* trigonal Fe5O11OsSr (space group P-3m1): r²SCAN+U computed direct gap Eg^dir 1.30 eV
* monoclinic Au3Bi2Cs3 (space group C2/m): HSE06 computed direct gap Eg^dir 1.49 eV, bandgap calculated with spin–orbit coupling (SOC) 1.21 eV
* monoclinic La2O6PdSi (space group P2/m): r²SCAN computed direct gap Eg^dir 1.56 eV
* monoclinic Cu2O6SeSi (space group P21/c): HSE06+D3 computed direct gap Eg^dir 3.99 eV, D_calc 4.54 g/cm3
* orthorhombic S3SnZr (space group Pnma), without spin polarization: r²SCAN+rVV10 computed direct gap Eg^dir 1.20 eV [experiment: S3SnZr (Pnma): band gap 1.21 eV (powder, optical measurement)]
* PtTcO4 (space group I41md): HSE06 computed direct gap Eg^dir 1.37 eV
* Ni2IrO4 (space group Immm): r²SCAN+U computed direct gap Eg^dir 0.25 eV
* trigonal As2BeCaMn (space group P3m1): HSE06 computed direct gap Eg^dir 1.46 eV
* CuPdO2 (space group I41/amd): r²SCAN+U computed direct gap Eg^dir 0.14 eV
* trigonal MnN2Zr (space group P3m1): HSE06 computed direct gap Eg^dir 2.31 eV
* monoclinic CeNa8O12Zr3 (space group C2): HSE06 computed direct gap Eg^dir 4.75 eV, D_calc 4.24 g/cm3, formation energy ΔEcp relative to the most competing phases 5 meV/atom
* rhombohedral I4Rb3Tl (space group R-3m): HSE06 computed direct gap Eg^dir 4.08 eV
* monoclinic Mn2O5Y2 (space group C2/m): r²SCAN+U computed direct gap Eg^dir 1.95 eV
* triclinic C2Cr3Mg2O12Sc (space group P1): HSE06 computed direct gap Eg^dir 4.49 eV
* triclinic P2Se5 (space group P-1), without spin polarization: r²SCAN computed direct gap Eg^dir 1.13 eV
* Be2B2O5 (space group C2): HSE06 computed direct gap Eg^dir 8.17 eV